Compound & Symmetry & Case & Theory & Remark & Result & experiment \\
\hline
TiMo3Co8 intermetallic & P-4m2, no. 115 & (001) biaxial strain, ε = -1% & GGA-PBEsol & - & net magnetic moment μ 0.27 μ_B/atom & - \\
InGaSb2 (indium gallium antimonide) & P3m1, no. 156 & - & GGA-PBEsol & - & heat of formation -0.08 eV atom⁻¹ & - \\
HfZrS2Se2 & - & 2D slab, +2% in-plane biaxial strain & optB86b-vdW & - & CBM depth below vacuum 5.24 eV & - \\
RuCo3Ni2 intermetallic & Pmmm, no. 47 & - & GGA-PBEsol & - & unit-cell edge length a 2.479 Å; b lattice parameter 3.554 Å; unit cell dimension c 7.461 Å; ρ 9.985 g cm⁻³; mean nearest-neighbour (NN) spacing 2.418 Å & - \\
Hf4Ta2CN5 & P-3m1, no. 164 & - & PW91 & - & heat of formation -1.54 eV atom⁻¹ & - \\
ScInN2 (scandium indium nitride) & Fd-3m, no. 227 & - & PBE0+D3(BJ)-ATM & doubtful: it includes the strain energy of another functional's geometry & energy relative to the R-3m ordering 3.004 meV per atom & - \\
MgSn3O4 & Cm & +1.2% uniaxial strain along [001] & PBE+D3(BJ) & - & atomic volume 16.1 Å3/atom & - \\
SiGe & P-3m1, no. 164 & uniaxial [0001] strain of -4.5% & DFT-LDA & without LO-TO splitting & ω_max(Γ) 516 cm^-1 & Si0.5Ge0.5 (diamond-type random alloy, Fd-3m): highest zone-centre phonon = 490 cm⁻¹ (film, 300 K, Raman scattering) \\
ZrTiN2 (zirconium titanium nitride) & P-6m2, no. 187 & input structure in space group P-6m2 & r²SCAN & doubtful & average Fermi velocity 4.174 10⁵ m/s & - \\
indium antimonide & - & - & PET-OMat-S (machine-learned potential) & - & empirical Vickers hardness estimate 2.472 GPa; vL (polycrystal) 3.321 km s⁻¹; S-wave velocity of the polycrystalline material 1.744 km s⁻¹; Debye characteristic temperature from elastic data 175.1 K & Vickers hardness = 2.2 GPa (sphalerite, 50 g load), longitudinal speed of sound = 3.8 km/s, transverse speed of sound = 1.91 km/s (293 K), Debye temperature = 206 K (calorimetric) \\
CaSrZr2O6 & P4/mmm & at 10 GPa & GGA-PBEsol & - & theoretical band gap Eg 3.38 eV & - \\
lanthanum yttrium oxide & P3m1, no. 156 & +4.5% biaxial strain in (10-10), no Poisson relaxation & r²SCAN & - & strain energy 45.18 meV per atom; average in-plane stress (tensile positive) 9.950 GPa & - \\
Na3H6NbO7 & R3, no. 146 & cell parameters taken from Na3H6VO7 & PBE0 & - & theoretical band gap Eg 7.02 eV & - \\
PZT 50/50 & Fm-3m, no. 225 & - & mBJ & - & me* 0.92 m_0 & - \\
cobalt monogermanide & P63/mmc, no. 194 & - & PW91 & - & theoretical band gap Eg 0.00 eV & CoGe (P213): band gap = 0 eV (metallic, no gap) \\
Cd4SeTe3 & Cm & +2.4% biaxial strain in the (100) plane & r²SCAN & - & unit-cell edge length a 16.73 Å; b lattice parameter 4.675 Å; unit cell dimension c 8.078 Å; ρ 5.468 g cm⁻³; mean nearest-neighbour (NN) spacing 2.776 Å; smallest first-neighbour distance of tellurium 2.824 Å & - \\